DFT results

Q: What does r2SCAN+rVV10 give for CaPd5SiAs2 [Cmcm]?
A: The density is 7.91 g/cm³, the energy above competing phases is 128 meV/atom, the cohesive energy is 4.55 eV/atom and the states at Fermi level is 0.42 per eV per atom.

Q: What does DFT (r2SCAN) give for BaFeO3 [I4/mmm]?
A: The net moment is 0.80 μB/atom.
Measurements on BaFeO3 (cubic perovskite, Pm-3m) find a saturation moment per atom of 0.7 μB (powder, in a saturating field, magnetisation).

Task: estimate the DFT (r2SCAN) result for Ca2PtAu [P4/mmm].
Answer: density 8.84 g/cm³, cohesive energy 4.21 eV/atom and states at Fermi level 0.448 per eV per atom

Task: estimate the r2SCAN+U result for NaMoF6 [C2/m].
Answer: density 2.91 g/cm³ and energy above competing phases -29 meV/atom

Task: estimate the DFT (r2SCAN) result for CuZn2AlSe4 [I-4].
Answer: energy of formation -0.80 eV/atom

Task: estimate the DFT (r2SCAN) result for Ag(AsF6)F [Imma].
Answer: theoretical least direct gap 1.15 eV

Q: What does r2SCAN+rVV10 give for AgFeS2 [P-4m2]?
A: The largest atomic moment is 3.40 μB, the magnetisation is 0.00 T and the lead of parallel spins over the best other order is -440.9 meV per magnetic atom.

Q: What does DFT (r2SCAN) give for Cu3Zn(OH)6Cl2 [R-3m]?
A: The volume is 10.5 Å³/atom.
Experiment gives it a volume of 10.54 Å³/atom (diffraction).

Task: estimate the DFT (r2SCAN) result for ReBe2 [Fd-3m].
Answer: density 11.61 g/cm³, energy above competing phases 12 meV/atom, cohesive energy 5.44 eV/atom and states at Fermi level 0.33 per eV per atom
As measured, ReBe2 (P63/mmc) has a density of 11.632 g/cm³ (X-ray density).

Task: estimate the r2SCAN+rVV10 result for B2 KCl [Pm-3m].
Answer: net moment 0.00 μB/atom

Task: estimate the DFT (PBE) result for vanadium(III) chloride [Fddd].
Answer: largest atomic moment 1.75 μB, magnetisation 0.23 T, size of the spin polarisation at Fermi level 100 % and lead of parallel spins over the best other order 17 meV per magnetic atom

Q: What does DFT (r2SCAN) give for Cd2Sb2O7 [Fd-3m]?
A: The density is 7.06 g/cm³, the energy above competing phases is -56 meV/atom and the cohesive energy is 4.01 eV/atom.

Task: estimate the hybrid DFT (HSE06) result for Na4BaO3 [Imm2].
Answer: volume 17.8 Å³/atom

Q: What does DFT (r2SCAN) give for LiTlS [P2_13]?
A: The density is 5.69 g/cm³, the energy above competing phases is 80 meV/atom and the cohesive energy is 3.10 eV/atom.

Task: estimate the DFT (r2SCAN) result for TlPuO3 [P4/mbm].
Answer: net moment 0.60 μB/atom

Q: What does DFT (r2SCAN) give for AuTiS2 [R-3m]?
A: The volume is 18.9 Å³/atom.